Computed values

DFT-PBEsol gives BaMgH2O2At2 in #8 a total (electronic + ionic) dielectric constant of 9.
DFT-HSE06 gives Zr4CuRh in P4/mmm an average volume per atom of 19 A^3/atom.
MACE-MPA-0 (machine-learned potential) predicts that BaGe2 in P-3m1 has an average volume per atom of 29 A^3/atom. As measured, BaGe2 (I41/amd) has a volume of 27.93 Å³/atom (diffraction).
DFT-r2SCAN predicts that Zr4Cu3In in #123 has a calculated band gap of 0.0 eV.
DFT-HSE06 gives SrCuBiS3 in #63 a calculated band gap of 2.3 eV.
DFT-PBEsol gives Ti2Co in #139 (remark: without LO-TO splitting) a highest optical phonon frequency at Γ of 334 cm^-1.
DFT-r2SCAN gives Pd5Sn in #5 a lowest Γ-point phonon frequency excluding acoustic modes (imaginary reported as negative) of 68.43 cm^-1.
DFT-HSE06 gives CaPtWO6 in P312 (on the lattice of SrPtWO6) a lowest Γ-point phonon frequency excluding acoustic modes (imaginary reported as negative) of 95.78 cm^-1.
r2SCAN50 gives wurtzite aluminum monophosphide in #186 a calculated band gap of 4.9 eV. In the lab, AlP (F-43m) shows a band gap of 2.5 eV (0 K).
HSE12s gives Pd3Zn in #139 a lowest Γ-point phonon frequency excluding acoustic modes (imaginary reported as negative) of 126.3 cm^-1.
DFT-PBEsol gives Cu2B2S3Se in C2 a me* of 0.44 m₀.
DFT-r2SCAN gives CaF2-type platinum dialuminide (under uniaxial strain of -3.6% in the [001] direction) (remark: without LO-TO splitting) a highest optical phonon frequency at Γ of 334 cm^-1.